| crystal | symmetry | functional | result | lab value |
|---|---|---|---|---|
| Hf3TaSe8 | R-3m | LDA | electronic DOS in a window of about ±0.4 eV centered on the Fermi energy 0.300 states/eV per atom | - |
| CrBi3Se6S2 | C2/m | HSE06 | largest on-site spin moment 3.020 μB | - |
| L12 TiPd3 | - | PBEsol | E_form -0.67 eV/atom | TiPd3 (P63/mmc): formation enthalpy -260 kJ/mol |
| SbAsTe3 | C2/m | HSE06+D3(BJ) | atomic volume 28.3 Å3/atom | - |